With GAM, we obtain for tetragonal RhNi$_{3}$Cu$_{4}$ [I4/mmm] (15 GPa) a density of electronic states g(E) within roughly 0.2 eV on either side of the Fermi level of 1.245 states/eV per atom, a spin polarization ratio near the Fermi energy of -64.62 % and a highest spin moment of any atom of 0.557 Bohr magnetons. Calculations on tetragonal BaLaS$_{2}$F [P4/nmm] with PBEsol yield an average volume per atom of 25 A^3/atom. Calculations on orthorhombic W$_{2}$MoCo$_{3}$ [Pmm2] (3 GPa) with r2SCAN yield a lattice parameter a of 2.663 Å, a lattice parameter b of 3.524 Å, a unit-cell parameter c of 8.209 Å, a density of 13.80 g/cc, an average nearest-neighbor distance of 2.536 Å and a shortest Mo–X distance (X in the first shell) of 2.592 Å. With r2SCAN, we obtain for tetragonal Pd$_{7}$PbP$_{2}$ [I4/mmm] (remark: doubtful) a density of electronic states g(E) within roughly 0.2 eV on either side of the Fermi level of 0.405 states/eV per atom. Calculations on V2NiRu7Si6 [Fmm2] (-0.75% biaxial strain in the (001) plane) with MACE-MPA-0 (machine-learned potential) yield an average volume per atom of 13 A^3/atom. With r2SCAN, we obtain for tetragonal Nb$_{5}$CuAl$_{4}$ [P4/mmm] an average volume per atom of 16 A^3/atom. Calculations on trigonal Pb$_{3}$Ag$_{2}$Zn$_{2}$P$_{4}$ [P$\bar{3}$m1] with HSEsol yield a density of electronic states g(E) within roughly 0.4 eV on either side of the Fermi level of 0.111 states/eV per atom. Calculations on rhombohedral Mg$_{5}$ZnSSe$_{5}$ [R3] with PBEsol yield a harmonic mean of the directional hole effective masses of 0.560 m_e, a VRH shear modulus G of 16.38 GPa, an isotropic Young's modulus in the Voigt–Reuss–Hill (VRH) scheme of 44.44 GPa, a second-order elastic constant C$_{11}$ of 76.21 GPa and a second-order elastic constant C$_{12}$ of 44.18 GPa. Calculations on WRu2Ni3Al4 [P4mm] (+2% uniaxial strain along [110]) with MS0 yield a density of electronic states g(E) within roughly 0.2 eV on either side of the Fermi level of 0.585 states/eV per atom. With r2SCAN, we obtain for cubic ZnTiH$_{6}$ [Fm$\bar{3}$m] a minimum optical phonon frequency ω$_{min}$ at the Γ point (imaginary modes negative) of -619.0 1/cm. Calculations on trigonal Zr$_{3}$NbGa$_{2}$C$_{2}$ [P3m1] with r2SCAN yield a lattice parameter a of 3.280 Å, a unit-cell parameter c of 13.99 Å, a density of 6.754 g/cc and an average nearest-neighbor distance of 2.427 Å. With evGW0@r2SCAN, we obtain for cubic ZnTiF$_{6}$ [Fm$\bar{3}$m] (remark: doubtful: the step to a band edge, which was taken from another method's bands, may not hold here) a theoretical VBM–CBM gap of 10.0 eV. With r2SCAN, we obtain for monoclinic Pb$_{3}$SnTe$_{4}$ [C2/m] (under biaxial strain of -0.5% in the (001) plane) a lattice parameter a of 15.16 Å, a lattice parameter b of 4.569 Å, a unit-cell parameter c of 7.990 Å, a density of 7.630 g/cc, an average nearest-neighbor distance of 3.216 Å and a shortest Te–X distance (X in the first shell) of 3.192 Å. Calculations on Sn3Pb3C4Ge2 [Pmm2] (-2% uniaxial strain along [100]) with r2SCAN yield a density of electronic states g(E) within roughly 0.4 eV on either side of the Fermi level of 0.145 states/eV per atom, an energy relative to the unstrained structure of 3.590 meV per atom and a σ (uniaxial, tension positive) of -2.594 GPa. Calculations on tetragonal CrPt$_{2}$Al [P4/mmm] with r2SCAN+SOC yield a magnetic moment per atom of 0.0 μ_B/atom. With r2SCAN, we obtain for AgAlO2 [Pna21] (-0.5% biaxial strain in the (001) plane) a lattice parameter a of 5.365 Å, a lattice parameter b of 6.933 Å, a unit-cell parameter c of 5.449 Å, a density of 5.467 g/cc, an average nearest-neighbor distance of 1.902 Å and a shortest O–X distance (X in the first shell) of 1.754 Å. Measurements on AgAlO2 (Pna21) find a = 5.431, b = 6.98, c = 5.375 Å (diffraction, on the paper's own axes).